First-principles data

Within PBEsol, ScAlN₂ (I4₁/amd, tetragonal) (-3% isotropic strain within the (110) plane) is found to have an energy relative to the unstrained cell of 32.70 meV/atom and a mean in-plane stress, positive in tension of -18.23 GPa.

Zr₄CN₃ (Pmmm, orthorhombic) was studied in PET-OMat-S (machine-learned potential), where its energy of formation equals -1.6 eV/atom.

Within r2SCAN, CdBe₃S₃Se (Pmm2, orthorhombic) (uniaxially strained by -3% along [100]) is found to have a calculated smallest direct gap of 3.032 eV.

Within HSE12, Hf2Ti2N3 (Imm2) is found to have a calculated band gap of 0.0 eV.

ScPtNi₂ (P4/mmm, tetragonal) (P = 10 GPa) was studied in HSE12, where its density of states within about 0.2 eV of the Fermi level equals 0.254 states/eV per atom, its spin polarisation near the Fermi level equals -25.17 % and its largest spin moment on one atom equals 0.748 μB.

Within PET-MAD-S 1.6 (machine-learned potential), CaSrSeTe (R3m, rhombohedral) is found to have a volume of 32 Å³/atom.

SrCu2Te2 (I4/mmm) (-2.4% uniaxial strain along [100]) was studied in PET-MAD-S 1.6+D3(BJ) (machine-learned potential), where its energy relative to the unstrained cell equals 4.461 meV/atom and its uniaxial stress, positive in tension equals -2.522 GPa.

Co₂RhAl₃ (Cmmm, orthorhombic) was studied in PET-OMat-S (machine-learned potential) (remark: without LO-TO splitting), where its top optical phonon equals 373 cm-1.

Ga₂Al₂As₃Sb (C2, monoclinic) (-3% isotropic strain within the (001) plane) was studied in HSE06, where its calculated smallest direct gap equals 1.445 eV, its energy relative to the unstrained cell equals 18.86 meV/atom and its mean in-plane stress, positive in tension equals -4.239 GPa.

HfTiSnS6 (R3) was studied in r2SCAN+D3(BJ), where its volume equals 22 Å³/atom.

Co₂Cd₂Ge (P-3m1, trigonal) was studied in SevenNet-0 (machine-learned potential), where its bulk modulus equals 87 GPa.

MgZr2Si (P4/mmm) was studied in PBEsol, where its elastic constant C13 equals 84.38 GPa, its elastic constant C33 equals 133.6 GPa, its elastic constant C44 equals 87.86 GPa, its Drude plasma energy (mean over directions) equals 4.782 eV, its Drude plasma energy (in the basal plane) equals 4.865 eV and its Drude plasma energy (along c) equals 4.610 eV.

Within HSE06, MgHg₃Te₄ (Amm2, orthorhombic) is found to have a volume of 35 Å³/atom.

K₂CdSnBi₂ (P3m1, trigonal) (cell parameters taken from K₂PbSnBi₂) was studied in r2SCAN (remark: without LO-TO splitting), where its top optical phonon equals 165 cm-1.

Within PBEsol, NaBe₄As₃ (R-3m, rhombohedral) is found to have a hole mass (harmonic mean over directions) of 0.317 m_e, a shear modulus (Hill average) of 41.62 GPa, a Young's modulus (Hill average) of 101.7 GPa, an elastic constant C11 of 156.1 GPa and an elastic constant C12 of 39.06 GPa.

Within LDA, magnesium metagermanate (MgGeO₃) (R32, rhombohedral) is found to have a volume of 9 Å³/atom. In experiments on MgGeO3 (C2/c), the volume is 10.88 Å³/atom (293 K, diffraction).

Within HSE06, InB4N5 (Imm2) (at 1.5 GPa) is found to have a calculated smallest direct gap of 3.539 eV.

KInS₂ (R-3m, rhombohedral) was studied in DD-r2SCANH, where its calculated smallest direct gap equals 3.707 eV.

Within HSEsol, Be₂Cd₃STe₄ (Imm2, orthorhombic) (P = 8 GPa) is found to have a calculated smallest direct gap of 1.979 eV.

SrCo₂Al₃ (P6/mmm, hexagonal) was studied in PBEsol+DMFT, where its largest lasting moment of a d shell in the paramagnet equals 0.319 μB, its largest instantaneous moment of a d shell equals 1.378 μB and its mass enhancement of the quasiparticles equals 1.442.

Within r2SCAN, Lu₂OSeF₂ (R-3m, rhombohedral) (+2% isotropic strain within the (11-20) plane) is found to have an energy relative to the unstrained cell of 6.914 meV/atom and a mean in-plane stress, positive in tension of 3.555 GPa.

Ta5VPd4 (Cmmm) was studied in PBEsol (remark: doubtful: it relaxed to a cell whose proportions differ from the given one's by over 8%), where its volume equals 16 Å³/atom.

Ba2Ag (Amm2) was studied in MS-B86bl, where its volume equals 49 Å³/atom.

Within mBJ, CaWO4 (I41/a) is found to have a calculated band gap of 5.2 eV.